According to DFT-PBE, rock-salt RbH has a hole mass (harmonic mean over directions) of 0.963 m_e, a shear modulus (Hill average) of 8.55 GPa, a Young's modulus (Hill average) of 20.51 GPa, an elastic constant C11 of 24.13 GPa and an elastic constant C12 of 5.03 GPa. At the DFT-PBEsol level, CdSc2Se4 (I-4) (remark: without LO-TO splitting) shows a highest zone-center phonon of 288 cm⁻¹. At the DFT-PBEsol level, ordered Sc0.5Al0.5N (R-3m) (under biaxial strain of +0.8% in the (0001) plane) (remark: without LO-TO splitting) shows a highest zone-center phonon of 670 cm⁻¹. At the DFT-PBEsol level, HfB2 (P6/mmm) (at the lattice parameters of AlB2) shows a phonon-limited resistivity at 300 K of 2.9 μΩ cm. When unstrained HfB2 (P6/mmm) is measured, the resistivity is 10 μΩ cm. According to DFT-r2SCAN, rock-salt SrS (Fm-3m) (under uniaxial strain of +1.2% in the [111] direction) has an electron effective mass of 0.41 electron masses. According to DFT (LDA), BAl2P2As (I-4m2) has an electron effective mass of 0.31 electron masses. At the Vashishta (force field) level, SiO2 (Cc) (pressurized to 3 GPa) shows a volume of 13.1 Å³ per atom. In experiments on SiO2 (Cc) at ambient pressure, the volume is 14.74 Å³/atom (diffraction). According to DFT-PBEsol, CaCN2 (R-3m) (pressurized to 2 GPa) has an electron effective mass of 0.60 electron masses.